DFT results

When Mn3 Nb2 O10 (P4$_2$/mnm) is calculated with r2SCAN+U, the V/N is 10.8 Å3/atom.
When Hf2 K3 Mg1 Te10 Ti2 (P$\bar{1}$) is calculated with r2SCAN, the V/N is 34.2 Å3/atom.
When Ba2 S5 W1 (Pnma) is calculated with r2SCAN, the V/N is 27.4 Å3/atom.
When Ga2 Ir1 O6 (P312) is calculated with r2SCAN, the V/N is 10.1 Å3/atom.
When SrZn2MoN4 (P6522) is calculated with r2SCAN, the V/N is 13.7 Å3/atom.
When Ni1 V3 Y2 (C2) (no spin) is calculated with r2SCAN, the V/N is 17.8 Å3/atom.
We ran r2SCAN on Ge1 W2 (I4/mmm) and found that its V/N is 15.3 Å3/atom.
We ran r2SCAN on Al1 In1 O1 (Pm) and found that its V/N is 16.4 Å3/atom.
When SrAl3Ge2 (C2/m) is calculated with r2SCAN, the V/N is 22.2 Å3/atom.
When O5 Si1 Sn1 Zn1 (Cmme) is calculated with r2SCAN+rVV10, the V/N is 11.8 Å3/atom.
We ran r2SCAN on B2 Hf5 Ti2 (Pmma) and found that its V/N is 17.3 Å3/atom.
When Bi1 Co2 Se5 Y1 (P2$_1$/m) is calculated with r2SCAN+rVV10, the V/N is 25.1 Å3/atom.
When Ba3TiN3 (P63/m) is calculated with r2SCAN, the V/N is 28.3 Å3/atom.
When Al1 O4 P1 (P3221) is measured, the volume is 12.88 Å³/atom (298 K, diffraction). We ran r2SCAN on Al1 O4 P1 (P$\bar{1}$) and found that its V/N is 12.8 Å3/atom.
We ran r2SCAN+U on Au2 Mn2 O5 (C2/m) and found that its V/N is 14.1 Å3/atom.
When Ni$_2$O$_2$·H$_2$O (P$\bar{1}$) is calculated with r2SCAN+U+rVV10, the V/N is 8.1 Å3/atom.
We ran r2SCAN+rVV10 on sulvanite Cu$_3$NbTe$_4$ (P$\bar{4}$3m) and found that its V/N is 25.7 Å3/atom.
We ran r2SCAN+rVV10 on Pt3 Ta2 Te5 (Pnma) (no spin) and found that its V/N is 24.7 Å3/atom.
When Bi2IrO6 (Pbca) is calculated with r2SCAN+rVV10, the V/N is 12.6 Å3/atom.
When Fe1 La3 Tl1 (P6$_3$/mmc) is calculated with r2SCAN, the V/N is 29.1 Å3/atom.
We ran r2SCAN+rVV10 on Ga2 S5 Ti1 (P$\bar{3}$m1) and found that its V/N is 19.2 Å3/atom.
When Ba2 Cr1 N4 Sc1 (P$\bar{1}$) is calculated with r2SCAN, the V/N is 16.7 Å3/atom.
We ran r2SCAN+rVV10 on O5 Rh1 Ti1 Y1 (Pbam) and found that its V/N is 11.5 Å3/atom.
When Ba2 Na4 Pb2 Te3 (R$\bar{3}$m) is calculated with optB86b-vdW, the V/N is 35.1 Å3/atom.
When CuRuO3 (Imm2) is calculated with r2SCAN, the V/N is 10.1 Å3/atom.
When SrMn3HfN5 (Cmcm) is calculated with HSE06, the V/N is 12.9 Å3/atom.
We ran r2SCAN+U+rVV10 on Bi1 Co1 Ga1 O6 (P312) and found that its V/N is 10.5 Å3/atom.
When Ag1 Cu3 O2 P1 (P1) is calculated with r2SCAN+rVV10, the V/N is 13.2 Å3/atom.
We ran r2SCAN on spinel ZnSc$_2$Se$_4$ and found that its V/N is 23.8 Å3/atom.
We ran r2SCAN+U+rVV10 on Bi2 Ni1 O5 (P1) and found that its V/N is 12.6 Å3/atom.
We ran r2SCAN on Mg1 Nb1 (P4/nmm) and found that its V/N is 20.1 Å3/atom.
When Si1 Ti2 Zn3 (P2/m) is calculated with r2SCAN, the V/N is 14.4 Å3/atom.